First-principles data

| formula | space group | case | lab value | functional | remark | result |
|---|---|---|---|---|---|---|
| Ge5S2Se3 | Immm | at p = 2 GPa | - | GGA-PBEsol | - | first-shell S bond distance (max.) 2.713 Å; volumetric strain -2.709 % |
| MgAgAs-type ScAuSn | - | - | volume 22.04 Å³/atom (diffraction) | MACE-MPA-0 (machine-learned potential) | - | average volume per atom 23 Å³ per atom |
| tungsten diselenide | - | 2D form, in the unit cell of WS2 | - | revPBE | - | electron affinity (EA) 3.4 eV |
| AgAu2N | P4/mmm | - | - | PET-OMat-S (machine-learned potential) | - | G_VRH 16.00 GPa; VRH-averaged elastic modulus E 45.14 GPa; elastic tensor component C11 171.4 GPa; elastic tensor component C12 77.24 GPa; elastic tensor component C13 40.30 GPa; elastic tensor component C33 122.1 GPa |
| Al2AsSb | R3m | +1.6% biaxial strain in the (0001) plane | - | PET-OMat-S+D3(BJ) (machine-learned potential) | - | minimum optical phonon frequency ω_min at the Γ point (imaginary modes negative) 55.29 cm-1 |
| lutetium niobate | P-4m2 | at p = 8 GPa | - | mBJ | doubtful | me* 0.88 m_0 |
| Dy2IrNi | Fm-3m | +0.5% [001] uniaxial strain | - | GGA-PBEsol | - | average volume per atom 19 Å³ per atom |
| strontium disilicide | I4/mmm | - | - | optB88-vdW | - | elastic tensor component C44 -10.64 GPa |
| europium telluride | Fm-3m | - | band gap 2.0 eV (NaCl type, 4f to 5d(t2g) conduction band) | DFT-LDA | - | computed band gap 0.0 eV |
| Co2PtCu4 | R3m | -3.6% equibiaxial strain in (0001) | - | GGA-PBEsol | - | out-of-plane strain normal to (0001) 2.790 % |
| CdHgIn2Al2O8 | Pm | under biaxial strain of -2.4% in the (001) plane, other dimensions fixed | - | GGA-PBE | doubtful | reciprocal of the direction-averaged inverse hole effective mass 2.282 m_0 |
| WMo3N4 | C2/m | -0.75% equibiaxial strain in (001) | - | GGA-PBE | - | computed band gap 0.0 eV |
| RhCd2 | P4/mmm | -0.8% biaxial strain in the (001) plane | - | GGA-PBE | - | density of states within about 0.2 eV of the Fermi energy 0.332 states/eV per atom; Fermi-surface average of vF 7.835 10⁵ m/s |
| MgCd2SSe2 | P-3m1 | - | - | GGA-PBE | - | me* 0.22 m_0 |
| CaMgGe | F-43m | -2% equibiaxial strain in (111) | - | HSE06@PBE | - | computed minimum direct energy gap 1.673 eV |
| Tl2InI3 | Cmmm | - | - | LAK | - | reciprocal of the direction-averaged inverse hole effective mass 0.401 m_0 |
| ZrTi3Se8 | P-4m2 | -1% equibiaxial strain in (100) | - | rev-vdW-DF2 | - | density of states within about 0.4 eV of the Fermi energy 0.438 states/eV per atom |
| lead selenide | - | 2D form | - | r²SCAN | - | me* 0.14 m_0 |
| Sc2Ta2GaAs | F222 | -1.6% equibiaxial strain in (010) | - | PET-MAD-S 1.6 (machine-learned potential) | - | E_strained − E_unstrained 6.494 meV/atom; direction-averaged in-plane stress σip (positive for tension) -3.696 GPa |
| PtPdSi | F-43m | - | - | GGA-PBE | - | density of states within about 0.2 eV of the Fermi energy 0.488 states/eV per atom; Fermi-surface average of vF 6.203 10⁵ m/s |
| CaCrSi2O7 | Cmcm | - | - | r²SCAN | - | largest atomic spin magnetic moment 2.040 Bohr magnetons |
| ScGe2SbTe5 | P3m1 | - | - | DFT-LDA | - | me* 0.26 m_0 |
| Sr2ZrTiO6 | P4mm | - | - | rigid-ion Morse (force field) | doubtful | average volume per atom 13 Å³ per atom |
| Ta3NbO10 | Amm2 | +1% [100] uniaxial strain | - | GGA-PBEsol | doubtful | reciprocal of the direction-averaged inverse hole effective mass 9.251 m_0 |
| AlB3N4 | Pmm2 | at 6 GPa | - | HSE06@PBE | - | computed band gap 4.0 eV |
| WGeSi | Cm | +2% [010] uniaxial strain | - | SevenNet-0 (machine-learned potential) | - | average volume per atom 15 Å³ per atom |
| Y2Fe2O3S3 | P-4m2 | - | - | GGA-PBE | - | magnetization M 0.4 μB per atom |
| niobium arsenide | I41md | +1.5% [100] uniaxial strain | unstrained NbAs (tetragonal, I41md): a = 3.454, c = 11.684 Å (powder, 300 K, synchrotron XRD), density 7.93 g/cm³ | GGA-PBEsol | - | unit-cell parameter c 11.53 Å; ρ 8.090 g/cm^3; mean nearest-neighbour (NN) spacing 2.606 Å; min. Nb–1NN distance 2.600 Å; first-shell Nb bond distance (max.) 2.617 Å; mean strain normal to the load axis -0.517 % |
| InScO3 | P63/mmc | - | - | HSE | - | computed band gap 3.7 eV |
| Bi2TaNbO8 | Pm | +3% [100] uniaxial strain | - | PET-OMAD-S (machine-learned potential) | - | average volume per atom 14 Å³ per atom |
| BeSO4 | I-4 | -3% uniaxial strain along [110] | - | GGA-PBEsol | without LO-TO splitting | highest optical phonon frequency at Γ 1096 cm-1 |
| wurtzite GaN | P63mc | +2.4% biaxial strain in the (11-20) plane | unstrained GaN (P63mc): band gap 3.44 eV (direct) | PBE0@PBE | - | computed band gap 3.4 eV |